When PbHgAsBr (R3m) is calculated with r2SCAN, the theoretical minimum direct band gap is 1.462 eV.
We ran PBEsol on InBPAs (Pm) and found that its volume is 18.8 Å3/atom.
We ran LDA on Au3Sn (P-6m2, hexagonal) (2.5 GPa) and found that its ΔV/V is -1.815 %.
We ran PET-OMat-S (machine-learned potential) on CaCO3 (Pnma) (+1.6% biaxial strain in the (001) plane, other dimensions held) and found that its energy relative to the unstrained structure is 3.369 meV/atom and its half-trace of the in-plane stress tensor (compression negative) is 2.523 GPa.
When ordered InP0.5As0.5 (P3m1, trigonal) is calculated with HSEsol, the theoretical energy gap is 0.65 eV.
We ran PET-OMat-S+D3(BJ) (machine-learned potential) on monoclinic AlNbO4 (C2/m, monoclinic) (-0.5% uniaxial strain parallel to [100]) and found that its volume is 12.0 Å3/atom.
When MoP (P-6m2) (+1% biaxial strain in the (0001) plane) is calculated with PBE, the theoretical energy gap is 0.00 eV. Measurements on unstrained MoP (P-6m2) find a band gap of 0 eV (a metal, no gap).
When Ti7NiSi8 (Pm, monoclinic) (-0.75% isotropic strain within the (001) plane) is calculated with PBE, the density of states within about 0.4 eV of the Fermi energy is 0.588 states/eV per atom, the energy relative to the unstrained structure is 0.992 meV/atom and the half-trace of the in-plane stress tensor (compression negative) is -1.786 GPa.